DFT results

r2SCAN gives Sc<sub>3</sub>Co<sub>4</sub>Pd<sub>2</sub>In<sub>3</sub> (space group I4/mmm) a computed E<sub>g</sub> of 0.00 eV.

r2SCAN+rVV10 predicts that BiScTe<sub>3</sub> (space group Fddd) has a density of 6.26 g/cm3, a formation energy with respect to competing phases of 39 meV per atom and a cohesive energy E<sub>c</sub> of 3.67 eV atom⁻¹.

r2SCAN+DMFT at 600 K with a fixed double counting predicts that Ba5Fe8Ru2As10 (space group I4/m) (double counting: fixed, bands: r2scan, kelvin: 600) has a minimum of the magnetic-ion character at the VBM and at the CBM (DMFT, 0 if gapless or if the gap is set by a wide band) of 0.00 %.

HSE06 gives FeInO3 (space group R3m) a formation enthalpy of -1.68 eV atom⁻¹.

r2SCAN+U gives GaMo<sub>3</sub>O<sub>6</sub> (space group Ia-3) a net magnetic moment μ of 0.00 μ_B/atom.

r2SCAN+U predicts that FeO (space group P21/c) has a modulus of rigidity of 29 GPa and a modulus of elasticity of 80 GPa. When FeO (cubic, Fm-3m) is measured, the shear modulus is 46.8 GPa (single crystal, isotropic average from single-crystal constants, nonstoichiometric wüstite, zero-pressure value of linear fit, GHz ultrasonic interferometry).

r2SCAN gives Fe<sub>8</sub>Rh<sub>3</sub>Pd (space group P4/mmm) a density of 9.21 g/cm3, a formation energy with respect to competing phases of 24 meV per atom, a cohesive energy E<sub>c</sub> of 4.96 eV atom⁻¹ and a density of states at the Fermi level of 0.60 per eV per atom.

r2SCAN gives the BeMoN<sub>2</sub>(01-15) surface (space group R3m) (remark: may be polar) a γ<sub>surf</sub> of 2.76 J m-2.

r2SCAN+rVV10 predicts that WNiP<sub>2</sub> (space group P2<sub>1</sub>/m) (ISPIN = 1) has a density of 9.40 g/cm3, a cohesive energy E<sub>c</sub> of 5.55 eV atom⁻¹ and a density of states at the Fermi level of 0.404 per eV per atom.

PBEsol+DMFT at 600 K with a fixed double counting, paramagnetic gives VAl<sub>4</sub>C<sub>4</sub> (space group P2<sub>1</sub>/m) (double counting: fixed, bands: pbesol, kelvin: 600) a DMFT bandgap E<sub>g</sub> in the PM phase of 0.0 eV, an effective mass enhancement from dynamical mean-field theory of 1.41, a DMFT electronic specific heat coefficient per formula unit of 15.3 mJ/(mol K²), a largest dynamically screened local magnetic moment along a single axis in the paramagnetic phase (DMFT) of 0.51 μ_B and a largest instantaneous local magnetic moment along one axis from DMFT of 1.85 μ_B.

MS2 gives rock salt scandium monoarsenide (space group Fm-3m) a cell volume per atom of 20.3 Å^3/atom. Experiment gives it a volume of 20.39 Å³/atom (diffraction).

r2SCAN+U predicts that NiPd<sub>2</sub>O<sub>5</sub> (space group Cmcm) has a maximum local magnetic moment of 1.61 μ_B, a magnetic polarization J of 0.00 T, an absolute DOS spin polarization at E<sub>F</sub> of 0.00 % and an energetic preference for ferromagnetism over the lowest-lying alternative ordering of -132 meV per magnetic atom.

r2SCAN+U predicts that SrMnSi<sub>2</sub>O<sub>6</sub> (space group I4/m) has a cell volume per atom of 13.2 Å^3/atom.

r2SCAN+U predicts that dicopper trioxide (space group R-3c) has a bulk elastic modulus of 204 GPa.

r2SCAN+rVV10 gives GeRuTeO<sub>7</sub> (space group P2<sub>1</sub>/c) a net magnetic moment μ of 0.00 μ_B/atom.

derived from diffusion Monte Carlo on cohesion (with LDA's fixed nodes) and from the RPA on formation and cohesion (on r2SCAN's orbitals) gives BaMg<sub>2</sub>Sb<sub>2</sub> (space group P-3m1) a RPA underbinding in the cohesive energy of -0.01 eV atom⁻¹.